C36 MgNi2 (P63/mmc): theory against experiment

Volume
- lab: 13.29 Å³/atom (diffraction)
- calculated, r2SCAN+rVV10: 12.67 Å³/atom
- calculated, r2SCAN meta-GGA: 12.78 Å³/atom

Formation energy
- lab: -13.5 kcal/mol, or -0.195 eV/atom (formation enthalpy, 298 K)
- lab: -53.09 kJ/mol, or -0.1834 eV/atom (formation enthalpy, calorimetry)
- calculated, r2SCAN+rVV10: -0.148 eV/atom
- calculated, r2SCAN meta-GGA: -0.167 eV/atom